DFT results

At the DFT (PBEsol) level, MnSeO4 (space group Cmcm) (spins ferromagnetic) shows a largest atomic spin magnetic moment of 4.426 μB. Experiment gives MnSeO4 (α, NiSO4 type, Cmcm) an ordered moment of 4.76 μB (for Mn, 5 K, neutron diffraction).
At the PBE+U level, Ag2PtV3O8 (space group Cmc21, orthorhombic) shows a largest atomic spin magnetic moment of 1.880 μB.
At the DFT (PBE) level, KGdSeTe (space group R3m, rhombohedral) shows a largest atomic spin magnetic moment of 6.763 μB.
At the DFT (PBEsol) level, ordered Na0.5Li0.5FeF3 (space group Amm2, orthorhombic) (+2% uniaxial strain along [001]) shows a largest atomic spin magnetic moment of 3.417 μB, a strain energy per atom of 1.072 meV per atom and a tension-positive uniaxial stress of 1.627 GPa.
At the LDA+U level, WVO4 (space group Immm, orthorhombic) shows a largest atomic spin magnetic moment of 1.711 μB.
At the AM05 level, Cr2S3 (space group R-3, rhombohedral) (on the lattice of Cr2Se3) shows a largest atomic spin magnetic moment of 2.752 μB. As measured, unstrained Cr2S3 (β, R-3) has an ordered moment of 1.82 μB (for Cr, 4.2 K, Cr III site).
According to DFT (PBEsol), ordered Ba0.5Sr0.5MnO3 (space group P-6m2, hexagonal) has a largest atomic spin magnetic moment of 2.677 μB.
At the HSE06 hybrid DFT level, Ca2FeTaO6 (space group P4/mmm) (remark: doubtful) shows a largest atomic spin magnetic moment of 4.257 μB.
At the DFT (PBE) level, perovskite KCoF3 (space group Pm-3m, cubic) (remark: not the ground state) shows a largest atomic spin magnetic moment of 2.485 μB. In the lab, KCoF3 (Pm-3m) shows an ordered moment of 3.33 μB (powder, for Co, neutron diffraction).
At the PBE+U level, CdCo2GeO5 (space group P4/nmm, tetragonal) shows a largest atomic spin magnetic moment of 2.730 μB.
At the AM05 level, Mn2BiCl (space group P3m1) shows a largest atomic spin magnetic moment of 4.090 μB.
At the r2SCAN meta-GGA level, Rb2Li3FeO4 (space group Ibam) shows a largest atomic spin magnetic moment of 3.900 μB.
According to PBE+U, Sr3Ru2CoO9 (space group P-1, triclinic) has a largest atomic spin magnetic moment of 2.760 μB.
At the r2SCAN meta-GGA level, KCrF3 (space group Pm-3m) shows a largest atomic spin magnetic moment of 3.811 μB. When KCrF3 (C2/m) is measured, the ordered moment is 3.34 μB (for Cr, at 10 K, by neutron diffraction, on a polycrystal).
At the DFT (PBE) level, TiVO4 (space group I-4m2, tetragonal) (started as Pmn21) shows a largest atomic spin magnetic moment of 1.068 μB.
At the PBE+U level, YSe2VO8 (space group Aem2, orthorhombic) shows a largest atomic spin magnetic moment of 0.000 μB.
At the PW91+U level, cubic CuRh2O4 (at 9 GPa) shows a largest atomic spin magnetic moment of 0.193 μB. In experiments on CuRh2O4 (tetragonally distorted spinel, I41/amd) at ambient pressure, the ordered moment is 0.56 μB (powder, for Cu, 4 K, neutron scattering).
According to PBEsol+D3(BJ), LaCeO3 (space group P3m1, trigonal) (+2.4% biaxial strain in the (0001) plane) has a largest atomic spin magnetic moment of 0.792 μB.
According to HSE06 hybrid DFT, Cs2CoS2 (space group Ibam, orthorhombic) has a largest atomic spin magnetic moment of 2.489 μB.
At the PBE+U level, Ba3SrV2O9 (space group P63/mmc, hexagonal) shows a largest atomic spin magnetic moment of 0.000 μB.
At the r2SCAN meta-GGA level, Ba2H6CoO6 (space group P21/c, monoclinic) shows a largest atomic spin magnetic moment of 2.528 μB.
According to DFT (PBE), SrNiAs (space group P213, cubic) has a largest atomic spin magnetic moment of 0.000 μB.
According to r2SCAN meta-GGA, RbFeTe2 (space group C2/c) (+1.5% biaxial strain in the (100) plane, other dimensions held) has a largest atomic spin magnetic moment of 3.343 μB.
At the DFT-LDA level, WMo2ReSe8 (space group P-6m2, hexagonal) (+2% biaxial strain in the (0001) plane) shows a largest atomic spin magnetic moment of 0.362 μB.